Simulation summary

PET-MAD-S 1.6 (machine-learned potential) run on Ba₃SiCl₂ [Immm, #71] finished: shear modulus (Hill average) = 13.83 GPa, Young's modulus (Hill average) = 34.50 GPa, Poisson's ratio (Hill average) = 0.247, longitudinal speed of sound in a polycrystal = 3.266 km/s, transverse speed of sound in a polycrystal = 1.893 km/s, elastic Debye temperature = 188.3 K
HSE06+D3 run on C18H4F4N4S4 [P-1] (remark: doubtful) finished: electron effective mass = 2.67 electron masses
HSE06 run on Co₄Ga₃Ge [R3̄m, #166] finished: magnetic moment = 0.40 μB per atom
SevenNet-0 (machine-learned potential) run on Au₂CdGeSe₂Te₂ [Fmm2, #42] finished: volume = 29.9 Å³ per atom
PBEsol run on molybdenum trichloride [Pm3̄m, #221] finished: volume = 26.3 Å³ per atom; vs measured: MoCl3 (C2/c): volume 22.32 Å³/atom (diffraction)
rVV10 run on Mg₂MnIBr₅ [Cm, #8], spins ferromagnetic finished: volume = 28.3 Å³ per atom
PBEsol run on InAlAs₂ [P3m1, #156], -2% biaxial strain in the (11-20) plane finished: energy relative to the unstrained cell = 7.754 meV/atom, mean in-plane stress, positive in tension = -2.420 GPa
LAK run on TiNi₃SiGe [P6̄m2, #187] finished: density of states within about 0.2 eV of the Fermi level = 0.650 states/eV per atom
r2SCAN run on Hf4WMn5 [P4/mmm] (remark: doubtful: the cells may be in different spin or electronic states, so their differences needn't come from the stated change) finished: bulk modulus = 148 GPa
PBEsol run on InAl₆P₇ [R3m, #160] finished: volume = 21.1 Å³ per atom
HSE06 run on B20 chromium monogermanide finished: calculated band gap = 0.00 eV
HSE06 run on Gd₂Co₂B₃C [P1, #1], at 1.5 GPa finished: density of states within about 0.2 eV of the Fermi level = 0.217 states/eV per atom, spin polarisation near the Fermi level = 3.10 %, largest spin moment on one atom = 7.029 μB
TASK run on CaCdPH [P6₃mc, #186], +2% biaxial strain in the (0001) plane, other dimensions held finished: calculated smallest direct gap = 2.270 eV
AM05 run on C16H2Br2F10N4 [P-1], at 2 GPa (remark: doubtful) finished: hole mass (harmonic mean over directions) = 2.307 m_e
PET-OMAD-S (machine-learned potential) run on Au3AgIn3Sb2 [C2221] finished: highest zone-centre vibration of the computed cell = 163.5 cm⁻¹, energy relative to the I-4m2 order = -7.705 meV/atom
r2SCAN+D3(BJ) run on WMo₂VSe₈ [P3m1, #156] finished: lowest optical phonon at the zone centre (negative if imaginary) = 16.18 cm⁻¹
B3LYP run on metacinnabar (mercury sulfide) (remark: doubtful: the run may have ended in a false, metastable or unconverged electronic or spin state) finished: calculated band gap = 0.00 eV; vs measured: HgS (F-43m): optical gap 0.54 eV (film, absorption edge from transmission and reflection)
rVV10 run on Zr₅SSe₉ [P3m1, #156] finished: volume = 25.7 Å³ per atom
HISS run on CsIrS₂ [P6₃/mmc, #194] finished: volume = 21.9 Å³ per atom
PET-OMat-S (machine-learned potential) run on Nb₅TiC₃N₃ [P3m1, #156] finished: shear modulus (Hill average) = 134.9 GPa, Young's modulus (Hill average) = 347.2 GPa, elastic constant C11 = 470.4 GPa, elastic constant C12 = 161.7 GPa, elastic constant C13 = 136.3 GPa, elastic constant C33 = 646.3 GPa
r2SCAN+D3(BJ) run on Hg₃GeO₄ [P1, #1], +0.75% biaxial strain in the (100) plane (remark: doubtful) finished: hole mass (harmonic mean over directions) = 1.147 m_e
HSE06 run on Hf₄C₃N [Cmmm, #65] finished: calculated band gap = 0.00 eV
PET-OMat-S (machine-learned potential) run on Ir₇Al₃ [C2/m, #12], +1% biaxial strain in the (010) plane finished: energy relative to the unstrained cell = 2.821 meV/atom, mean in-plane stress, positive in tension = 3.054 GPa
PET-OMat-S (machine-learned potential) run on Pt₃Ir₂Co₅ [P3m1, #156], +1.5% biaxial strain in the (0001) plane finished: volume = 13.6 Å³ per atom